With r2SCAN+rVV10, we obtain for Dy5GeSe4 [I4/m] a shear modulus of 50 GPa and a Young's modulus of 126 GPa.
With DFT (r2SCAN), we obtain for TmNi2Ge2 [I4/mmm] a shear modulus of 52 GPa and a Young's modulus of 139 GPa.
Calculations on PdSeO3 [P21/m] with r2SCAN+rVV10 yield a shear modulus of 14 GPa and a Young's modulus of 36 GPa.
Calculations on Rh2Zr4Te13 [C2/m] with r2SCAN+rVV10 yield a shear modulus of 13 GPa and a Young's modulus of 33 GPa.
With r2SCAN+rVV10, we obtain for LaAg8Te6 [R-3] a shear modulus of 13 GPa and a Young's modulus of 34 GPa.
With DFT (r2SCAN), we obtain for Ho2Mo2C3 [C2/m] a shear modulus of 110 GPa and a Young's modulus of 271 GPa.
With DFT (r2SCAN), we obtain for Hf2Zr6N [P-3m1] a shear modulus of 60 GPa and a Young's modulus of 152 GPa.
With r2SCAN+rVV10, we obtain for HgBe2Te3 [Cc] a shear modulus of 29 GPa and a Young's modulus of 74 GPa.
Calculations on Fe6Co [R-3m] with r2SCAN+rVV10 yield a shear modulus of 71 GPa and a Young's modulus of 191 GPa.
With r2SCAN+rVV10, we obtain for coloradoite (HgTe) a shear modulus of 13 GPa and a Young's modulus of 36 GPa. Experiment gives it a shear modulus of 14.7 GPa and a Young's modulus of 39.4 GPa (290 K, Hill average from single-crystal stiffnesses).
Calculations on TaIn15As16 [I-43m] with r2SCAN+rVV10 yield a shear modulus of 27 GPa and a Young's modulus of 70 GPa.
Calculations on Ce4Ni3Ga16 [P4/mmm] with DFT (r2SCAN) yield a shear modulus of 55 GPa and a Young's modulus of 135 GPa.
Calculations on BaRu2O8 [C2/m] with r2SCAN+U yield a shear modulus of 9 GPa and a Young's modulus of 26 GPa.
Calculations on Ag3Cd [I4/mmm] with r2SCAN+rVV10 yield a shear modulus of 29 GPa and a Young's modulus of 81 GPa.
Calculations on Er2Tl3In3 [Pmmm] with r2SCAN+rVV10 yield a shear modulus of 24 GPa and a Young's modulus of 65 GPa.
With r2SCAN+rVV10, we obtain for scheelite-type ScVO4 a shear modulus of 52 GPa and a Young's modulus of 142 GPa.
With DFT (r2SCAN), we obtain for Ca6TaO8 [Fm-3m] a shear modulus of 73 GPa and a Young's modulus of 179 GPa.
Calculations on Ti3InB [Pm-3m] with r2SCAN+rVV10 yield a shear modulus of 103 GPa and a Young's modulus of 246 GPa.
Calculations on Zr2TiN3 [P-3m1] with DFT (r2SCAN) yield a shear modulus of 165 GPa and a Young's modulus of 410 GPa.
Calculations on TiIrZn2 [Pmmn] with DFT (r2SCAN) yield a shear modulus of 68 GPa and a Young's modulus of 179 GPa.
Calculations on Ba4Zr3O10 [I4/mmm] with DFT (r2SCAN) yield a shear modulus of 77 GPa and a Young's modulus of 195 GPa.
Calculations on Cu4Si [I4/m] with DFT-PBEsol yield a shear modulus of 60 GPa and a Young's modulus of 160 GPa.
With r2SCAN+rVV10, we obtain for Ag16Zn8CoSn7Te8S24 [Cm] a shear modulus of 16 GPa and a Young's modulus of 45 GPa.
Calculations on Nb2PdTe6 [C2/m] with r2SCAN+rVV10 yield a shear modulus of 20 GPa and a Young's modulus of 53 GPa.
With r2SCAN+rVV10, we obtain for CdGa2SnAs4 [I-4] a shear modulus of 35 GPa and a Young's modulus of 89 GPa.
Calculations on TiTa3O6 [R-3] with r2SCAN+rVV10 yield a shear modulus of 84 GPa and a Young's modulus of 216 GPa.
With DFT (r2SCAN), we obtain for Pd5B [P21/c] a shear modulus of 44 GPa and a Young's modulus of 121 GPa.
With DFT (r2SCAN), we obtain for PtGe32Si31 [P-43m] a shear modulus of 43 GPa and a Young's modulus of 111 GPa.
Calculations on Y2MnSe4 [Fd-3m] with r2SCAN+U yield a shear modulus of 21 GPa and a Young's modulus of 56 GPa.
With DFT (r2SCAN), we obtain for Bi12CuIn3O28 [C2] a shear modulus of 48 GPa and a Young's modulus of 126 GPa.
With DFT (r2SCAN), we obtain for NdAuIn [P-62m] a shear modulus of 31 GPa and a Young's modulus of 82 GPa.
With DFT (r2SCAN), we obtain for Gd2LuNi9 [R3m] a shear modulus of 61 GPa and a Young's modulus of 161 GPa.